Within TPSSh, ilmenite-type calcium stannate is found to have a theoretical band gap of 4.3 eV. Experiment gives CaSnO3 (R-3) a band gap of 4.4 eV (powder, optical absorption). Al1 Ni2 V1 (space group P4/mmm) was studied in MS-PBEl, where its theoretical band gap equals 0.0 eV. In the lab, Al1 Ni2 V1 (Heusler, Fm-3m) shows a band gap of 0 eV (a metal, no gap).